* monoclinic CsBi4Te6 [C2/m]: r2SCAN meta-GGA a 52.559 angstrom, b 4.430 angstrom, cell parameter along the c axis 14.709 angstrom, unit cell parameter beta 100.77 ° [lab value: a = 51.92, b = 4.402, c = 14.512 Å (single crystal, 293 K, single-crystal X-ray diffraction, on the paper's own axes)]
* kieserite-type FeSO4·H2O: vdW-DF2 average volume per atom 10.8 A^3/atom [lab value: volume 10.12 Å³/atom (193 K, diffraction)]
* monoclinic CsLaP4O12 [P21], structure from r2SCAN relaxation: PBE0 calculated direct band gap 7.94 eV
* cubic GdRh [Pm-3m]: B3LYP a 3.501 angstrom [lab value: a = 3.442 Å (CsCl type)]
* crednerite CuMnO2: LAK average volume per atom 12.0 A^3/atom [lab value: volume 11.38 Å³/atom (diffraction)]
* orthorhombic CaMgSi [Pnma]: vdW-DF-cx E_form -0.49 eV/atom
* monoclinic K2EuSiSe5 [P21/c]: HSE06+D3 local spin moment on Eu 6.91 μ_B
* NaSc(SeO3)2 [Pnma]: revPBE average volume per atom 15.8 A^3/atom [lab value: volume 14.24 Å³/atom (298 K, diffraction)]
* Ba3NiTa2O9 [P-3m1]: DFT (PBEsol) a 5.715 angstrom, cell parameter along the c axis 7.034 angstrom [lab value: a = 5.755, c = 7.075 Å (1:2 ordered hexagonal perovskite)]
* orthorhombic Ca10Ge16B6O51 [Pba2], structure from r2SCAN relaxation: HLE17 calculated direct band gap 3.75 eV
* clinopyroxene LiCrGe2O6 [P21/c]: B3LYP magnetic moment 0.30 μ_B/atom
* monoclinic La2Ti2O7: DFT (PBE) E_form -3.33 eV/atom